First-principles data

ordered In0.5Al1.5O3 (#148) by PBE => elastic constant C33 357.1 GPa, elastic constant C44 85.51 GPa
BiNbO6Sr2 (#123) by PBE => lattice constant a 4.279 Å, lattice constant c 8.506 Å, density 6.111 g/cm³, mean distance to the nearest neighbour 2.244 Å, shortest distance from Sr to its first shell of neighbours 2.997 Å, longest distance from Sr to its first shell of neighbours 3.036 Å
GeSc2Se2Te2, sheet, +0.5% biaxial strain in its plane by r²SCAN => density of states within about 0.2 eV of the Fermi level 0.234 states/eV per atom
wurtzite gallium monoarsenide by LDA => lattice constant a 3.969 Å, lattice constant c 6.544 Å, density 5.382 g/cm³, mean distance to the nearest neighbour 2.435 Å, shortest distance from As to its first shell of neighbours 2.435 Å, longest distance from As to its first shell of neighbours 2.447 Å [lab value: a = 3.989, c = 6.564 Å (powder); GaAs (cubic, F-43m): density = 5.32 g/cm³ (298 K)]
Ag2NiSn (Fm-3m), on the lattice of Cu2NiSn by PBE => density of states within about 0.2 eV of the Fermi level 0.386 states/eV per atom, mean Fermi velocity 8.428 10⁵ m/s, largest spin moment on one atom 0.000 μB
Hg4S2SeTe (#156), P3m1 site ordering, fraction of unlike pairs = 10% by PBE0 (remark: doubtful: it includes the strain energy of another functional's geometry) => energy relative to the P3m1 order with 40% unlike pairs -1.145 meV/atom
alpha-cristobalite silicon(IV) oxide (#92), -1.5% [001] uniaxial strain by SevenNet-0 (machine-learned potential) (remark: without LO-TO splitting) => highest zone-center phonon 1161 cm-1 [lab value: unstrained SiO2 (P41212): highest zone-centre phonon = 1196 cm⁻¹ (powder, infrared spectroscopy)]
Ag2InAlSe4 (Aem2) by MACE-MPA-0 (machine-learned potential) => volume 27.4 Å³/atom
AgTi (#129), lattice fixed to that of TiCu by r²SCAN => density of states within about 0.2 eV of the Fermi level 0.467 states/eV per atom
Ga3P2As (P3m1), on the lattice of In3P2As by PBE => lowest optical phonon at the zone centre (negative if imaginary) 66.82 cm⁻¹
tetragonal O3PbV, in the ferromagnetic phase by PBE+D3(BJ) => volume 13.7 Å³/atom [lab value: O3PbV (P4mm): volume = 13.53 Å³/atom (300 K, diffraction)]
InN6Sc5 (#187) by MACE-MPA-0 (machine-learned potential) => formation energy -1.52 eV/atom
ordered In0.5Ga1.5O3 (#146), +1.2% [0001] uniaxial strain by PBE => lattice constant a 5.176 Å, lattice constant c 14.05 Å, density 6.419 g/cm³, mean distance to the nearest neighbour 1.977 Å, shortest distance from In to its first shell of neighbours 2.115 Å, longest distance from In to its first shell of neighbours 2.288 Å
CrF6Nb (#139), +3% isotropic strain within the (001) plane by PBE+U => volume 18.8 Å³/atom [lab value: unstrained CrF6Nb (I4/mmm): volume = 16.22 Å³/atom (293 K, diffraction)]
Rb2Cr2O7 (rubidium bichromate) (#15), -1.5% [010] uniaxial strain by PET-OMat-S (machine-learned potential) => volume 19.1 Å³/atom [lab value: unstrained Rb2Cr2O7 (C2/c): volume = 17.69 Å³/atom (diffraction)]
LaRhSi3 (#107) by PW91 => density of states within about 0.2 eV of the Fermi level 0.363 states/eV per atom
La2ScAlO6 (P4/mmm) by mBJ (remark: doubtful) => hole mass (harmonic mean over directions) 2.086 m_e
Pb2ZrTiO6 (lead zirconate titanate 50/50) (#160) by PBEsol => static dielectric constant 139.9 [lab value: PbZr0.5Ti0.5O3 (alloy): static permittivity = 1800]
ordered Hf0.75Zr0.25Se2 (#12) by HSE06 => calculated smallest direct gap 1.288 eV
ordered Sc0.5Ga0.5N (#33) by PBE => density 4.536 g/cm³, mean distance to the nearest neighbour 2.002 Å, lattice constant a 5.855 Å, lattice constant b 6.829 Å, lattice constant c 5.226 Å, mean distance from the Ga site to its 4 nearest neighbours 1.983 Å
Pd2Si2Y (#139), lattice fixed to that of YNi2Si2 by r²SCAN => density of states within about 0.2 eV of the Fermi level 0.397 states/eV per atom
LuO2Rb (#166) by r²SCAN (remark: without LO-TO splitting) => highest zone-center phonon 496 cm-1
AlAs2In2P (#8) by PBE => lattice constant a 13.92 Å, lattice constant b 4.208 Å, lattice constant c 5.959 Å, density 4.598 g/cm³, mean distance to the nearest neighbour 2.486 Å, β of the conventional cell 115.2 °
Al2As4InY (#123) by PBEsol => density of states within about 0.2 eV of the Fermi level 0.328 states/eV per atom